Simulation summary

| crystal | space group | system | method | result | experiment |
|---|---|---|---|---|---|
| Mo4Ta | R-3m | - | r2SCAN meta-GGA | lowest optical phonon at the zone centre (negative if imaginary) 180.0 cm⁻¹ | - |
| ClNaO2 | C2/c | +1% uniaxial strain along [001] | r2SCAN+D3(BJ) | calculated band gap 2.92 eV | - |
| Ni4Ti | I4/m | - | MACE-MPA-0 (machine-learned potential) | elastic constant C44 103.7 GPa; Poisson's ratio (Hill average) 0.320; longitudinal speed of sound in a polycrystal 5.718 km/s; transverse speed of sound in a polycrystal 2.941 km/s; elastic Debye temperature 432.2 K | - |
| Li2NaP | R3m | - | PET-OMat-S (machine-learned potential) | lowest optical phonon at the zone centre (negative if imaginary) 108.6 cm⁻¹; mean lattice thermal conductivity at 300 K 2.386 W/(m K); lattice thermal conductivity across the c axis at 300 K 2.745 W/(m K); lattice thermal conductivity along the c axis at 300 K 1.667 W/(m K); mean lattice thermal conductivity at 300 K with a single isotope of each element 2.413 W/(m K) | - |
| CCuNTe | P63mc | - | DFT (PBEsol) | hole mass (harmonic mean over directions) 0.343 m_e; shear modulus (Hill average) 14.23 GPa; Young's modulus (Hill average) 38.43 GPa; elastic constant C11 52.18 GPa; elastic constant C12 28.73 GPa | - |
| CuHf2Zr3 | P4/mmm | - | r2SCAN meta-GGA | density of states within about 0.2 eV of the Fermi level 1.045 states/eV per atom; Drude plasma energy (mean over directions) 3.996 eV; Drude plasma energy (in the basal plane) 4.309 eV; Drude plasma energy (along c) 3.280 eV; resistivity times mean free path, ρλ (mean over directions) 11.92 10⁻¹⁶ Ω m²; resistivity times mean free path, ρλ (in the basal plane) 9.963 10⁻¹⁶ Ω m² | - |
| TiRh2Al | I4/mmm | - | r2SCAN+SOC | density of states within about 0.2 eV of the Fermi level 0.332 states/eV per atom; mean Fermi velocity 5.333 10⁵ m/s | - |
| SeSn5Te4 | C2/m | - | HSE06 hybrid DFT | formation energy -0.29 eV per atom | - |
| NiAs-type scandium monotelluride | - | - | SCAN+rVV10 | volume 25.5 Å³ per atom | - |
| Ba2BrCIN2 | Cm | - | r2SCAN meta-GGA | volume 29.3 Å³ per atom | - |
| As3Ga8P4Sb | P3m1 | - | r2SCAN meta-GGA | formation energy -0.41 eV per atom | - |
| L12 Pt3Sn | - | - | PET-OMAD-S (machine-learned potential) | formation energy -0.40 eV per atom | formation enthalpy -200 kJ/mol (give or take 0.022, at 298 K, by direct calorimetry) |